Computed values

Calculations on Sn substituting for P in LaPO4 [P6222] (1 in 6) with r2SCAN+D3(BJ) yield a net spin moment of the cell of 1 μB and a largest spin moment on one atom of 0.103 μB. With r2SCAN, we obtain for a (11-20)-oriented surface of trigonal Mg2Cd2S3Te [P3m1] (4.2 Å film) an ionization energy of 6.3 eV. With HSE06, we obtain for tetragonal MnGaSn [I4/mmm] a density of states within about 0.2 eV of the Fermi level of 0.351 states/eV per atom, a spin polarisation near the Fermi level of -30.25 % and a largest spin moment on one atom of 3.722 μB. With MACE-MPA-0 (machine-learned potential), we obtain for a (110)-oriented surface of tetragonal MgZrZn2 [P4/mmm] (10.9 Å film) a surface energy of 1.1 J/m2. With r2SCAN+D3(BJ), we obtain for monoclinic InGa3TeSe2S [Pm] a volume of 27 Å³/atom. Calculations on an Al_Si center in monoclinic MgInSiN3 [Cc] (1 in 8) with r2SCAN yield a lattice constant a of 9.926 Å, a lattice constant b of 5.730 Å, a lattice constant c of 5.132 Å, a mean distance from the doped site to its 4 nearest neighbours of 1.864 Å and a change in volume per atom of 0.873 %. With r2SCAN, we obtain for a (110)-oriented surface of orthorhombic Ti2Pd3 [Cmcm] (4.4 Å film) a mean distance to the nearest neighbour of 2.464 Å, a distance between the film's outermost nuclei of 3.517 Å and a shortest distance between two atoms of 2.442 Å. With r2SCAN, we obtain for a (001)-oriented surface of orthorhombic V11Co [Immm] (12.3 Å film) a density of states within about 0.2 eV of the Fermi level of 1.228 states/eV per atom. With HSE06, we obtain for a (100)-oriented surface of monoclinic AlB2P2As [C2] (15.4 Å film) a computed band gap of 1.1 eV. With r2SCAN, we obtain for a neutral V_Al center (next to 10 Al and 2 Au) in cubic AuAl7 [Fm-3m] (64-atom cell, Au-rich) (remark: doubtful) a defect formation energy of 0.5 eV. Calculations on a 2D sheet of tetragonal UNI [P4/nmm] (2 layers) with HISS (remark: doubtful) yield a computed band gap of 2.4 eV. When bulk CaAlSiN3 (alloy, Cmc21) is measured, the band gap is 5.0 eV. With r2SCAN+D3(BJ), we obtain for a (100)-oriented surface of monoclinic CaAlSiN3 [P21] (14.7 Å film) a computed smallest direct gap of 2.896 eV. With r2SCAN, we obtain for a neutral Nb_Ti center (site 2 of 2) in orthorhombic NbWTi2O8 [Cmm2] (24-atom cell, from the pure elements) a defect formation energy of 1.4 eV. With OFR2, we obtain for a (11-20)-oriented surface of hexagonal HfPo [P63/mmc] (9.3 Å film) a work function of 3.6 eV. With TASK, we obtain for tetragonal Ag2ClBr [I-42d] a computed smallest direct gap of 2.743 eV. With LDA, we obtain for cubic Fe4Co8In3Ga [Pm-3m] a density of states within about 0.4 eV of the Fermi level of 0.839 states/eV per atom, a spin polarisation near the Fermi level of -42.76 % and a largest spin moment on one atom of 2.814 μB. With WC, we obtain for the (001) surface of Sc4TiSb5 [I4/mmm] (14.4 Å film) a density of states within about 0.2 eV of the Fermi level of 0.370 states/eV per atom. Calculations on Pd3Ag8 [C2/m] with EAM (force field) yield a lowest optical phonon at the zone centre (negative if imaginary) of 54.41 cm⁻¹. With r2SCAN+D3(BJ), we obtain for Ti3RuCu2 [P4/mmm] a density of states within about 0.4 eV of the Fermi level of 0.754 states/eV per atom, a spin polarisation near the Fermi level of 0.07 % and a largest spin moment on one atom of 0.863 μB. With r2SCAN+rVV10, we obtain for a (001)-oriented surface of orthorhombic perovskite CaCrO3 (5.2 Å film) (remark: not the ground state) an electron affinity of 4.7 eV. With LDA, we obtain for Mg2Zn2S3Te [P3m1] a computed gap between filled and empty levels of 0.033 eV. Calculations on a (110)-oriented surface of monoclinic SrYO [C2/m] (7.8 Å film) with HISS (remark: doubtful: it includes the strain energy of another functional's geometry) yield a surface energy of 0.6 J/m2. With r2SCAN, we obtain for hexagonal Pt2Zn3Ge2 [P63/mmc] a density of states within about 0.4 eV of the Fermi level of 0.267 states/eV per atom. With HSE06, we obtain for a neutral O interstitial in MgGa2SnN4 [Pm] (32-atom cell) a computed widest gap near the Fermi level of 2.213 eV and a computed gap between filled and empty levels of 2.213 eV.